Task: estimate the Boltzmann equation in r2SCAN, with Rh's mass set to 27 result for ZnRh2O4 [Fd-3m] (temperature: 300, mass of: Rh, mass: 27.0).
Answer: average lattice thermal conductivity at 300 K (BTE, r2SCAN) with the atomic mass of one element changed 34.29 W m⁻¹ K⁻¹, lattice thermal conductivity along the most conductive direction at 300 K (BTE, r2SCAN, atomic mass of one element changed) 34.29 W m⁻¹ K⁻¹, lowest directional κ$_L$ at 300 K (r2SCAN, phonon BTE, mass of one element altered) 34.29 W m⁻¹ K⁻¹, r2SCAN-BTE phonon thermal conductivity anisotropy factor (highest/lowest direction) at 300 K after changing the atomic mass of one element 1.00, mean phonon thermal conductivity of the isotopically pure crystal at 300 K from the Boltzmann transport equation in r2SCAN, with the mass of one element altered 35.00 W m⁻¹ K⁻¹ and average frequency-normalised phonon broadening at 300 K from Boltzmann transport in r2SCAN with a modified mass for one element 0.75 %

Q: What does DFT (r2SCAN) give for SrLa$_2$Se$_4$ [I$\bar{4}$2d]?
A: The compression modulus is 58 GPa.

Q: What does DFT (r2SCAN) give for ZnGa$_2$GeN$_4$ [I$\bar{4}$2m]?
A: The phonon thermal conductivity κ$_{ph}$ in the direction where it is highest, from the Boltzmann equation with r2SCAN at 300 K is 88.58 W m⁻¹ K⁻¹.

Task: estimate the DFT (r2SCAN) result for MnFeGe [P-3m1].
Answer: compression modulus 96 GPa

Task: estimate the rev-vdW-DF2 result for 3R-MoSe2 [R3m].
Answer: magnetic moment per atom 0.00 μB/atom

Q: What does r2SCAN+rVV10 give for the (0001) surface of Ba5Nb4O15 [P-3m1]?
A: The surface formation energy is 0.84 J m⁻².

Q: What does vdW-DF3-opt2 give for PbSb2Te4 [R-3m]?
A: The formation energy is -0.18 eV atom⁻¹.

Task: estimate the G₀W₀@r2SCAN result for MgNiAl$_3$ [P4/mmm].
Answer: G0W0 electron lifetime at 2 eV 11.4 fs, electron IMFP at 2 eV (G0W0) 11.4 nm, electron IMFP at 5 eV (G0W0) 2.96 nm, hot-hole lifetime at 2 eV (G0W0) 6.9 fs and G0W0 hole inelastic mean free path at 2 eV 1.7 nm

Q: What does r2SCAN+U give for FeB$_2$O$_4$ [P$\bar{1}$]?
A: The calculated E$_g$^dir is 3.33 eV.

Task: estimate the PBE0 result for Sc$_4$In$_2$O$_9$ [P$\bar{3}$c1].
Answer: electronic dielectric constant 4.02, lowest optical phonon frequency ω$_{opt}$(Γ) 88 cm^-1 and highest Γ-point phonon frequency including LO–TO splitting 703 cm^-1

Q: What does rev-vdW-DF2 give for AgBiTe$_2$ [R$\bar{3}$m]?
A: The volume is 29.3 Å³/atom.
In the lab, AgBiTe2 (P-3m1) shows a volume of 29.89 Å³/atom (diffraction).

Q: What does isotropic Eliashberg theory in r2SCAN give for HoRu2Si2 [I4/mmm]?
A: The superconducting transition temperature from isotropic Eliashberg theory is 0.0 K.